DFT results

compound  space group  system  functional  remark  highest zone-center phonon [cm⁻¹]  experimental value
Tl3TaSe4  I-43m  -  PET-OMat-S (machine-learned potential)  without LO-TO splitting  263  -
AuBiAs  P3m1  -  r2SCAN  without LO-TO splitting  140  -
Y3Ni2Cu  P4/mmm  -  r2SCAN  without LO-TO splitting  175  -
VWNbRu  F-43m  -  PET-OMAD-S (machine-learned potential)  without LO-TO splitting  253  -
MgAlGaSnAs4  I-4  at 4 GPa  HSE06  without LO-TO splitting  362  -
InGa5As6  P31m  +1.5% uniaxial strain along [11-20]  MACE-MPA-0 (machine-learned potential)  without LO-TO splitting  245  -
La2Ru3Pt  R-3m  -  PBEsol  without LO-TO splitting  235  -
9R-BaRuO3  R-3m  +5.4% shear strain between [1-100] and [11-20]  PET-OMat-S (machine-learned potential)  without LO-TO splitting  616  unstrained BaRuO3 (9-layer polytype, R-3m): highest zone-centre phonon 625 cm⁻¹ (single crystal, 300 K, Raman scattering)
Hf2ZrTiN4  P-6m2  -  PBEsol  without LO-TO splitting  670  -
Rb3CuI2  Immm  (001) in-plane biaxial strain of +1%  HSE06  without LO-TO splitting  71  -
BaGa2Si2  P-3m1  -  PET-OMat-S (machine-learned potential)  without LO-TO splitting  262  -
FrBe2BO3F2  R32  -  r2SCAN+D3(BJ)  without LO-TO splitting  1300  -